{"compound": "LaYInAl", "space_group": "F-43m", "method": "SCAN+rVV10", "electronic density of states near the Fermi level (within about 0.2 eV) [states/eV per atom]": 0.432, "Fermi-surface average of vF [10⁵ m/s]": 5.296}
{"compound": "Mg3CuAl3Ge2 (magnesium copper aluminum germanide)", "space_group": "P-62m", "method": "WC", "remark": "doubtful: it includes the strain energy of another functional's geometry", "E_form [eV atom⁻¹]": -0.20}
{"compound": "NbCr3 intermetallic", "space_group": "Immm", "method": "r²SCAN", "electronic density of states near the Fermi level (within about 0.2 eV) [states/eV per atom]": 0.572, "Fermi-surface average of vF [10⁵ m/s]": 5.274}
{"compound": "NbPt3", "space_group": "P63/mmc", "method": "r²SCAN", "electron-phonon resistivity at 300 K [uOhm cm]": 41.1}
{"compound": "SrLa2ZrO6 (strontium lanthanum zirconium oxide)", "space_group": "R-3", "method": "PBEsol", "E_form [eV atom⁻¹]": -3.34}
{"compound": "aluminium niobate (AlNbO4)", "space_group": "P21/c", "method": "PBEsol", "remark": "doubtful", "conduction-band effective mass [m₀]": 0.73}
{"compound": "ordered SnZnSTe0.5Se0.5", "space_group": "Pm", "method": "r2SCAN+rVV10", "E_form [eV atom⁻¹]": -0.50}
{"compound": "N2H8AtCl", "space_group": "F-43m", "method": "r²SCAN", "a [Å]": 8.377, "density ρ [g/cm3]": 3.181, "mean NN distance [Å]": 1.292, "minimum distance from H to its nearest neighbors [Å]": 1.031, "longest H bond length in the first coordination shell [Å]": 1.031}
{"compound": "HfSSe", "space_group": "P3m1", "system": "-2.4% biaxial strain in the (0001) plane, other dimensions held", "method": "r2SCAN+D3(BJ)", "calculated direct band gap [eV]": 1.195}
{"compound": "BaSiN2", "space_group": "I-42d", "system": "+0.8% biaxial strain in the (110) plane", "measured": "unstrained BaSiN2 (Cmce): band gap 4.1 eV (powder, diffuse reflectance)", "method": "BLYP", "calculated direct band gap [eV]": 2.559}
{"compound": "ordered HgSn0.5Si0.5As2", "space_group": "I-4", "method": "PET-OMAD-S (machine-learned potential)", "E_form [eV atom⁻¹]": 0.00}
{"compound": "W4Nb3Mo intermetallic", "space_group": "Cm", "system": "+0.75% biaxial strain in the (001) plane", "method": "r2SCAN+D3(BJ)", "calculated VBM–CBM gap [eV]": 0.00}